[PBE] Ru2TaPt (Fm-3m): DOS near EF (about ±0.2 eV) = 1.361 states/eV per atom, mean carrier speed at the Fermi energy = 2.883 10⁵ m/s, orientationally averaged unscreened plasma frequency = 5.002 eV, ⟨ρλ⟩ (orientational average) = 7.747 10⁻¹⁶ Ω m²
[r2SCAN] stannite SnZnCu2Se4, +1.5% biaxial strain parallel to (100): calculated VBM–CBM gap = 0.00 eV [measured: unstrained SnZnCu2Se4 (I-4): band gap 1.0 eV]
[r2SCAN] ordered Ga0.5Al0.5P (P3m1): average electron effective mass = 0.35 mₑ
[PBE] VPdSi2 (Pmc21): volume = 14.5 Å³/atom
[r2SCAN] Ta3SbSe10 (P4mm) (remark: doubtful: it includes the strain energy of another functional's geometry): ΔEf = -0.18 eV/atom
[r2SCAN] HfZrNb2S8 (C2/m): ρ = 4.564 g/cm^3, average nearest-neighbor distance = 2.495 Å, unit-cell edge length a = 12.50 Å, lattice constant b = 6.938 Å, lattice parameter c = 7.365 Å, β (conventional cell) = 125.8 degrees
[PW91] SnNbS4 (Cmmm): volume = 23.0 Å³/atom
[PBE+D3(BJ)] tetradymite-type Sb2SeTe2 (R-3m), +3.6% [0001] uniaxial strain: volume = 30.3 Å³/atom [measured: unstrained Sb2SeTe2 (R-3m): volume 30.32 Å³/atom (302 K, diffraction)]
[r²SCAN+rVV10] La2GeBr2 (R-3m): calculated VBM–CBM gap = 0.60 eV
[WC] PtNi3 (Pmmm), +0.8% uniaxial strain along [010]: volume = 11.8 Å³/atom
[PBEsol] CrLiPBr (P3m1): net magnetic moment μ = 0.75 Bohr magnetons per atom
[PBEsol] Ba2F2ClI (P4mm), -1% [110] uniaxial strain: lowest ω_opt(Γ) (< 0 if imaginary) = 60.78 1/cm, average high-frequency dielectric constant = 3.369
[PBE] GeSb2Te4, sheet, +3% biaxial strain in its plane (remark: doubtful): electron affinity = 4.69 eV
[PBE] In2AlAs2Sb (P3m1), -2.4% biaxial strain in the (0001) plane (remark: without LO-TO splitting): highest-frequency Γ mode without LO–TO splitting = 332 1/cm
[PET-OMAD-S (machine-learned potential)] Hf3CN2 (C2/m), C2/m-ordered, unlike-pair fraction 44%: ΔEf = -1.69 eV/atom
[LDA] ordered Sr0.5Ca0.5HfO3 (I-42m): average electron effective mass = 0.87 mₑ
[LDA] Zr3Ge3N8 (P-6): calculated VBM–CBM gap = 1.38 eV
[SCAN] ordered InSe0.5S0.5 (R3m), +1.5% biaxial strain parallel to (0001): calculated VBM–CBM gap = 0.47 eV
[PBE] NbTiBa2O6 (P4/mmm), -1% biaxial strain parallel to (001): DOS near EF (about ±0.2 eV) = 0.208 states/eV per atom, strain-induced change in total energy = 3.131 meV per atom, half-trace of the in-plane stress tensor (compression negative) = -3.573 GPa
[PBE] wurtzite BeS: volume = 14.6 Å³/atom
[PBE] La2CoZn8 (P4/mmm): highest spin moment of any atom = 0.820 μ_B
[PBE] NiAs-type MnSe, -2% biaxial strain parallel to (0001): strain perpendicular to the (0001) plane = 1.321 %
[EAM (force field)] WTi2 (I4/mmm), +1.5% biaxial strain in the (001) plane, other dimensions held: strain-induced change in total energy = 9.672 meV per atom, half-trace of the in-plane stress tensor (compression negative) = 5.912 GPa
[SevenNet-0 (machine-learned potential)] TaAlO4 (C2/c): ΔE relative to P-4m2 = -157.4 meV per atom